Compound  Space group  System  observed  Functional  Remark  Result
wolframite-type gallium tantalate  P2/c  -  -  PBEsol  -  wavenumber of the lowest-lying optical phonon at the Brillouin zone centre (negative if imaginary) 113.3 cm^-1
Ag2Br4Zn  I-4  at the lattice parameters of Ag2ZnCl4  -  r2SCAN  without LO-TO splitting  highest phonon wavenumber at q = 0 (without LO–TO splitting) 239 cm^-1
AgInSr  Imm2  -0.75% isotropic strain within the (001) plane  -  r2SCAN  without LO-TO splitting  highest phonon wavenumber at q = 0 (without LO–TO splitting) 138 cm^-1
MgLaCu2  Fm-3m  +3.6% biaxial strain in the (111) plane  -  HSE12s  -  calculated VBM–CBM gap 0.00 eV
BaCd2C3N6  C2/m  -  -  BLYP  doubtful  electron effective mass m* 0.81 m0
2H-WS2  P63/mmc  +2.25% shear strain between [0001] and [1-100]  -  rev-vdW-DF2  -  strain energy 0.498 meV atom⁻¹; σ_shear 0.382 GPa
Ba3CaS4  Cmmm  -  -  r2SCAN  -  mass per unit volume 3.929 g/cm3; mean NN distance 3.072 Å; a 8.860 Å; unit cell dimension b 12.51 Å; cell length c 4.426 Å; average distance from the S site to its 6 nearest neighbors 3.132 Å
wurtzite ZnSe  P63mc  -4.5% biaxial strain in the (10-10) plane, other dimensions held  unstrained ZnSe (wurtzite, P63mc): band gap = 2.8 eV  r2SCAN  -  calculated smallest direct gap 2.273 eV
Ba3In2O6  I4/mmm  -1% axial strain in the [110] direction  unstrained Ba3In2O6 (I4/mmm): a = 4.187, c = 21.704 Å (diffraction)  r2SCAN  -  a 4.186 Å; cell length c 21.72 Å; mass per unit volume 6.437 g/cm3; mean NN distance 2.252 Å; minimum first-shell distance around Ba 2.571 Å; d_max from Ba to its first coordination shell 2.776 Å
NaMoTl2F6  Fm-3m  +2% biaxial strain in the (111) plane, other dimensions held  -  r2SCAN  without LO-TO splitting  highest phonon wavenumber at q = 0 (without LO–TO splitting) 514 cm^-1
dizirconium silicide (Zr2Si)  P63/mmc  -  -  r2SCAN  -  DOS near E_F (about ±0.2 eV) 0.316 states/eV per atom; unscreened plasma energy averaged over polarisation directions 2.125 eV; c-axis Drude plasma frequency 2.879 eV; direction-averaged ρλ 43.84 10⁻¹⁶ Ω m²
ZrGaGe2  I4/mmm  -  -  HSE06  without LO-TO splitting  highest phonon wavenumber at q = 0 (without LO–TO splitting) 214 cm^-1
Cr3SiW2  Amm2  -  -  r2SCAN  -  DOS near E_F (about ±0.2 eV) 0.613 states/eV per atom
AuNb  Cmme  -  -  r2SCAN  without LO-TO splitting  highest phonon wavenumber at q = 0 (without LO–TO splitting) 238 cm^-1
AgInTe2  I-42m  +1% biaxial strain in the (110) plane, other dimensions held  unstrained AgInTe2 (I-42d): smallest direct gap = 1.12 eV (300 K, absorption)  HSE06  -  calculated smallest direct gap 1.694 eV
Mn5Fe  P-62m  +2.25% shear strain between [11-20] and [1-100]  -  HISS  -  DOS near E_F (about ±0.2 eV) 0.506 states/eV per atom; strain energy -83.56 meV atom⁻¹; σ_shear -13.75 GPa
Pd5RhV2  I4/mmm  -  -  LDA  -  net spin moment 0.18 μB per atom
V6In2N  Fm-3m  -  -  r2SCAN  -  DOS near E_F (about ±0.2 eV) 0.908 states/eV per atom
Pb2CdSn2S5  R-3m  +0.75% biaxial strain in the (0001) plane  -  r²SCANh  -  atomic volume 24.6 A^3/atom
Al3Ga3S3SeTe2  P31m  -  -  HSE06+D3(BJ)  -  bulk modulus 36 GPa
MoSi2Ti3  Fmm2  -  -  MACE-MPA-0 (machine-learned potential)  -  shear modulus (VRH average) 93.18 GPa; E_Hill 239.7 GPa; Voigt-Reuss-Hill Poisson ratio ν_VRH 0.286; polycrystalline longitudinal elastic wave velocity v_l 7.553 km s⁻¹; polycrystalline transverse sound velocity 4.135 km s⁻¹; Debye temperature from elastic constants 556.4 K
CdF4Rb2  I4/mmm  +1.6% isotropic strain within the (001) plane  -  r2SCAN  -  strain energy 2.507 meV atom⁻¹; average of the two in-plane principal stresses (tension taken as positive) 1.252 GPa
In2GeSb2Te7  P-3m1  -  -  rVV10  -  formation enthalpy -0.16 eV per atom
Ag4AlIn3Mg2Sr2  Cm  -  -  SOGGA  -  DOS near E_F (about ±0.4 eV) 0.416 states/eV per atom; enthalpy of mixing ΔH_mix from the P-3m1 end members SrMgAg2In2 and SrMgAg2Al2 2.329 meV atom⁻¹
AuGaTe2  I-42d  at the lattice parameters of AuAlTe2  -  HSE06  -  calculated VBM–CBM gap 0.26 eV
Al2BP2As  P3m1  +0.5% biaxial strain in the (0001) plane  -  r2SCAN  -  atomic volume 18.5 A^3/atom
AlCl4SeTa  C2  at the lattice parameters of TaGaSeCl4  -  r²SCAN+SOC  -  calculated VBM–CBM gap 0.78 eV
cubic barium disilicide  -  +2% isotropic strain within the (111) plane  unstrained BaSi2 (Pnma): band gap = 1.3 eV  HISS  -  calculated VBM–CBM gap 0.51 eV
Ba2O6SnTa  P4/mmm  +1.5% axial strain in the [110] direction  -  r²SCAN+SOC  -  atomic volume 14.6 A^3/atom
AgGa2LiSe4  I-4  -  Li0.5Ag0.5GaSe2 (alloy, I-42d): band gap = 2.2 eV  HISS  -  calculated VBM–CBM gap 2.83 eV
Ca4H6BrCl  C2/m  -0.75% biaxial strain in the (010) plane  -  PBEsol  -  atomic volume 13.8 A^3/atom
AsIn4PSb2  Cm  +2.4% [010]/[100] shear strain  -  r²SCAN0  -  strain energy 1.273 meV atom⁻¹; σ_shear 0.562 GPa